First-principles data

Measurements on SeO3 (P-421c) find a volume of 15.32 Å³/atom (diffraction). At the PBE+D3(BJ) level, SeO3 in C2/m shows a cell volume per atom of 12 Å^3/atom.

At the PBE level, a (10-10) slab of wurtzite aluminum arsenide (14.0 Å thick layer) shows a specific surface energy of 0.6 J/m2.

At the rev-vdW-DF2 level, a sheet of SnPtS4 in No. 12 (1L) shows a CBM depth below vacuum of 5.1 eV.

According to PBE, a (0 0 1) slab of CoCu in No. 10 (22.3 Å thick layer) has a DOS near EF (about ±0.2 eV) of 0.938 states/eV per atom, a spin polarisation near the Fermi level of -64.24 % and a highest spin moment of any atom of 1.671 μB.

According to PBEsol, Ge2BiSbTe5 in No. 8 has an average distance from Te to its 4 nearest neighbors of 3.002 angstrom.

According to PBE, RbNaO6 in No. 23 has a D_calc of 2.542 g cm⁻³, an average nearest-neighbour interatomic distance of 1.706 angstrom, an a-axis length of 7.152 angstrom, a unit cell dimension b of 8.517 angstrom, a c lattice constant of 8.771 angstrom and an average distance from Na to its 8 nearest neighbors of 2.700 angstrom.

According to PBE, GeSc2Se2Te2 in No. 44 (remark: doubtful: it includes the strain energy of another functional's geometry) has a ΔEf of -1.0 eV atom⁻¹.

According to r2SCAN+rVV10, a (1 0 0) slab of LaMnAs in No. 129 (8.0 Å thick layer) has a computed energy band gap of 0.0 eV.

At the PBE+D3 level, BiSbI6 in No. 146 shows a directionally averaged hole effective mass (harmonic mean) of 1.337 m0.

According to PBEsol, MnBiRu2O6 in R3 has a highest spin moment of any atom of 2.721 μB.

At the HSE06@PBE level, the V_O⁰ defect (next to 2 Ga and 1 In) in InGa2AlO6 in No. 8 (30-atom simulation cell) shows a computed maximum gap around the Fermi energy of 2.862 eV and a computed HOMO-LUMO gap of 2.862 eV.

According to PET-OMat-S (machine-learned potential), a (1 0 0) slab of YVAl6 in No. 107 (8.0 Å thick layer) has a specific surface energy of 1.2 J/m2.